Simulation summary

crystal  symmetry  system  theory  remark  result  lab value
As2 B3 P1  Imm2, no. 44  (100) plane strained biaxially by +1.6%  r²SCAN  -  d_max from As to its first coordination shell 2.107 Å; out-of-plane strain normal to (100) -0.366 %  -
zinc-blende CdS  F-43m  -  PBE0  -  calculated smallest valence-to-conduction band gap at the same k-point 2.518 eV  band gap = 2.5 eV (cubic, direct)
Ti3MoN2  Imm2  -  PET-OMAD-S (machine-learned potential)  -  V/N 12 Å³ per atom  -
O5 Ta2  Pmm2, no. 25  -  SevenNet-0 (machine-learned potential)  doubtful  V/N 13 Å³ per atom  O5 Ta2 (Pmmm): volume = 12.73 Å³/atom (diffraction)
half-Heusler LiMgP  F-43m  -0.5% uniaxial strain along [110]  HSE06@PBE  -  calculated smallest valence-to-conduction band gap at the same k-point 3.349 eV  -
elpasolite Cs₂LiLaBr₆  Fm3̄m, no. 225  -  PBE+D3  doubtful: it includes the strain energy of another functional's geometry  enthalpy of formation -2.1 eV atom⁻¹  -
N2 Sc1 Ti1  P4/mmm, no. 123  -  PET-OMat-S (machine-learned potential)  -  C44 160.8 GPa; polycrystalline Poisson's ratio ν (Hill average) 0.213; isotropic aggregate VP 9.592 km/s; aggregate shear-wave velocity VS 5.792 km/s; Debye temperature derived from elastic moduli 871.2 K  -
C2 Nb1 Si1  P3m1, no. 156  -  GGA-PBEsol  -  D(E) averaged from about 0.2 eV below to about 0.2 eV above EF 0.385 states/eV per atom  -
Ag2 Cl3 P3 Ta2  Amm2, no. 38  -  MACE-MPA-0 (machine-learned potential)  -  enthalpy of formation -0.4 eV atom⁻¹  -
ordered TiTe₀.₂₅Se₀.₇₅  P6̄m2, no. 187  -  GGA-PBE  without LO-TO splitting  top zone-centre optical mode 255 cm^-1  -
Ni3Cd2Ga  P4/mmm  -  GGA-PBE  -  enthalpy of formation -0.1 eV atom⁻¹  -
Cs2 F6 Pd1  Fm3̄m, no. 225  under uniaxial strain of -2% in the [111] direction  WC  -  me* 3.73 mₑ  -
Co10 La1 Nd1  Pmmm, no. 47  (100) plane strained biaxially by -1.5%  GGA-PBE  -  unit cell dimension a 4.022 Å; cell length b 4.887 Å; lattice parameter c 8.550 Å; ρ 8.620 g cm⁻³; mean NN distance 2.496 Å; smallest first-neighbour distance of lanthanum 2.876 Å  -
BaLu2Zr  P-6m2  -  GGA-PBE  doubtful: it includes the strain energy of another functional's geometry  enthalpy of formation 0.2 eV atom⁻¹  -
C5 Pb1 Si4  P3m1, no. 156  -  PBE0  -  calculated band gap 1.5 eV  -
Al1 As1 B2 P2  P3m1, no. 156  under uniaxial strain of +1.2% in the [0001] direction  PET-MAD-S 1.6 (machine-learned potential)  without LO-TO splitting  top zone-centre optical mode 732 cm^-1  -
Pb1 S1 Se1 Sn1  -  two-dimensional (2D) nanosheet, strained +1.5% along both in-plane axes  LDA  -  hole effective mass (harmonic mean over directions) 0.229 mₑ; E(ε) − E(0) 4.237 meV/atom; average in-plane stress (tensile positive) 0.974 N/m  -
anti-NiAs-type NbN  -  (0001) plane strained biaxially by +3%  rSCAN  -  D(E) averaged from about 0.2 eV below to about 0.2 eV above EF 0.225 states/eV per atom; mean Fermi speed 4.596 10⁵ m/s; E(ε) − E(0) 40.99 meV/atom; average in-plane normal stress (+ tensile, − compressive) 19.45 GPa  -
ordered NbS₀.₇₅Se₁.₂₅  Cm, no. 8  -  PBE+D3(BJ)  -  ρ 5.858 g cm⁻³; mean NN distance 2.510 Å; unit cell dimension a 25.31 Å; cell length b 3.379 Å; lattice parameter c 5.862 Å; angle β between the conventional lattice vectors a and c 102.7 deg  -
C1 N1 Ta1 W1  Pmm2, no. 25  -  GGA-PBE  -  enthalpy of formation -0.6 eV atom⁻¹  -
TiHfSi4  F222  -  PET-OMAD-S (machine-learned potential)  -  enthalpy of formation -0.6 eV atom⁻¹  -
Ca2 O6 Ru1 Sn1  P4/mmm, no. 123  -  GGA-PBE  -  magnetization M 0.2 μB/atom  -
B3 N4 Sb1  Pmm2, no. 25  -  PBE+D3(BJ)  -  ρ 3.331 g cm⁻³; mean NN distance 1.481 Å; unit cell dimension a 2.638 Å; cell length b 6.464 Å; lattice parameter c 6.147 Å; average of the 3 shortest interatomic distances from the Sb site 2.234 Å  -
N1 Ti1  -  -  GGA-PBEsol  -  D(E) averaged from about 0.2 eV below to about 0.2 eV above EF 0.402 states/eV per atom; mean Fermi speed 7.314 10⁵ m/s; GH 201.0 GPa; Young's modulus E in the Hill approximation 493.1 GPa; C11 641.8 GPa; C12 130.5 GPa  shear modulus = 173 GPa (Brillouin scattering), Young's modulus = 350 GPa, C11 = 631 GPa (cubic), C12 = 171 GPa (cubic)